First-principles data

HSE06 predicts that fluorite CdF2 has a calculated E_g (direct) of 5.80 eV. Experiment gives it a smallest direct gap of 8.7 eV.
HSE06 predicts that tetragonal Hf3Sr4O10 (I4/mmm) has a calculated E_g (direct) of 5.52 eV and a calculated band gap with SOC of 5.28 eV.
r²SCAN predicts that Ge2SbAs3 (Pbam) has a calculated E_g (direct) of 1.25 eV.
HSE06 gives orthorhombic MgGeN2 a calculated E_g (direct) of 4.18 eV, a mass per unit volume of 4.43 g/cm3 and an energy relative to competing phases of -249 meV per atom. Experimentally, it has a density of 4.41 g/cm³ (X-ray density, X-ray powder diffraction). Experimentally, MgGeN2 (Pna21) has a band gap of 4.28 eV (film, optical transmittance).
HSE06 predicts that tetragonal WCrO4 (P-42_1m) has a calculated E_g (direct) of 1.77 eV, a mass per unit volume of 7.93 g/cm3 and an energy relative to competing phases of 46 meV per atom.
HSE06 gives vacancy-ordered double perovskite SnCs2Cl6 a calculated E_g (direct) of 4.04 eV and a calculated band gap with SOC of 4.02 eV. When it is measured, the band gap is 3.9 eV (vacancy-ordered double perovskite).
r²SCAN gives triclinic ordered CdIn1.5Ga0.5GeN4 (P1) a calculated E_g (direct) of 0.90 eV.
r2SCAN0 predicts that monoclinic Ba2K2TeO6 (C2/c) has a calculated E_g (direct) of 5.48 eV, a mass per unit volume of 5.11 g/cm3 and an energy relative to competing phases of -27 meV per atom.
r2SCAN+rVV10 predicts that cubic PbSr3S4 (Pm-3m) has a calculated E_g (direct) of 1.68 eV.
r²SCAN gives NiAlO2 (C2/m) a calculated E_g (direct) of 0.54 eV.
HSE06 gives rhombohedral Cr3Mg10S13 (R3) a calculated E_g (direct) of 1.84 eV.
HSE06 predicts that monoclinic Zn3GeP2Se2 (Pm) has a calculated E_g (direct) of 0.59 eV and a calculated band gap with SOC of 0.57 eV.
HSE06 gives tetragonal Al2AuCuTe4 (I-4) a calculated E_g (direct) of 1.74 eV.
HSE06 predicts that orthorhombic WDyN3 (Pna2_1) (remark: 4f levels left out) has a calculated E_g (direct) of 2.22 eV.
HSE06 predicts that orthorhombic ordered Mg0.5Zn0.5O (Cmmm) has a calculated E_g (direct) of 3.78 eV. When Mg0.5Zn0.5O (alloy, P63mc) is measured, the band gap is 4.5 eV (film).
HSE06+D3 predicts that orthorhombic ZnI2 (Ibam) has a calculated E_g (direct) of 4.11 eV, a calculated band gap with SOC of 3.10 eV, a mass per unit volume of 4.93 g/cm3 and an energy relative to competing phases of 30 meV per atom. In the lab, ZnI2 (I41/acd) shows a band gap of 4.75 eV and a density of 4.736 g/cm³ (298 K).
HSE06 gives monoclinic WSnO4 (C2/c) a calculated E_g (direct) of 3.49 eV and a calculated band gap with SOC of 3.40 eV. When WSnO4 (β, P213) is measured, the band gap is 2.7 eV (approximate). When WSnO4 (β, cubic, P213) is measured, the band gap is 2.6 eV.
HSE06 gives tetragonal GaMg2LiTe4 (I-42m) a calculated E_g (direct) of 2.83 eV.
r2SCAN+rVV10 gives rhombohedral InScSe2 (R-3m) a calculated E_g (direct) of 0.87 eV.
HSE06 gives orthorhombic CsAsCl2F2 (Cmcm) a calculated E_g (direct) of 5.54 eV and a mass per unit volume of 2.48 g/cm3.
HSE06 gives monoclinic Mo9In2Cu2Se11 (C2/c) a calculated E_g (direct) of 1.25 eV, a mass per unit volume of 6.88 g/cm3 and an energy relative to competing phases of 6 meV per atom.
HSE06+D3 gives tetragonal AlAgGeTe4 (I-4) a calculated E_g (direct) of 0.73 eV, a mass per unit volume of 5.80 g/cm3 and an energy relative to competing phases of 42 meV per atom.
HSE06 gives rhombohedral Nb2Ti2LaLi3O12 (R3) a calculated E_g (direct) of 4.07 eV, a calculated band gap with SOC of 4.03 eV, a mass per unit volume of 4.89 g/cm3 and an energy relative to competing phases of 46 meV per atom.
HSE06 gives Al5La3O12 garnet a calculated E_g (direct) of 5.24 eV, a mass per unit volume of 5.21 g/cm3 and an energy relative to competing phases of 55 meV per atom.